Within HSE, K3CeF8 (Pm-3m, #221) is found to have a computed band gap of 0.30 eV.
K3SmAs2S8 (C2/c, #15) (on the r2SCAN+rVV10 structure) was studied in r²SCAN+U, with Sm³⁺ and U = 5 eV, where its computed band gap equals 1.08 eV. Experiment gives it a band gap of 2.2 eV (UV/vis/NIR spectroscopy).
Within HSE, CaFeCl6 (C2/c, #15) is found to have a computed band gap of 1.56 eV.
Eu2P3O10 (Cm, #8) was studied in HSE, where its computed band gap equals 0.19 eV.
Within GW (G0W0 from HSE06), CuHg2AlSe4 (I-4, #82) is found to have a computed band gap of 1.13 eV.
Co3Cr3Te2O16 (Cm, #8) was studied in r²SCAN+U, where its computed band gap equals 0.46 eV.
Ag2HgSnS4 (I-42m) was studied in GW (G0W0 from HSE06), where its computed band gap equals 1.36 eV. As measured, Ag2HgSnS4 (wurtzite-stannite, Pmn21) has a band gap of 1.32 eV.
Within r²SCAN+rVV10, Cs2NbAt2Br4 (I4/mmm) is found to have a computed band gap of 0.06 eV.
Within GW (G0W0 from r²SCAN), Zr2NiRuSb2 (I-42d, #122) is found to have a computed band gap of 0.79 eV.
Within HSE, CuMgZn2S4 (I-42m, #121) is found to have a computed band gap of 0.49 eV.
AgCuIn2Se4 (I-42m, #121) was studied in GW (G0W0 from HSE06), where its computed band gap equals 0.90 eV. Experiment gives AgCuIn2Se4 (alloy, I-42d) a band gap of 1.09 eV (film, 300 K, optical transmission).
Within HSE, Ba4NBr3 (Pmn21) is found to have a computed band gap of 0.96 eV.
Within HSE, Y5Ir2O12 (C2/m, #12) is found to have a computed band gap of 0.96 eV.
NbCoSn half-Heusler was studied in GW (G0W0 from r²SCAN), where its computed band gap equals 1.14 eV.
titanium trisulfide (TiS3) (P2_1/m, #11) (on the r2SCAN+rVV10 structure) was studied in r²SCAN+DMFT at 600 K with a fixed double counting, paramagnetic, where its computed band gap equals 0.80 eV. When it is measured, the band gap is 1.0 eV.
Within G0W0 from PBE, KCu4AsS4 (P2_1, #4) (on the r2SCAN structure) is found to have a computed band gap of 2.21 eV.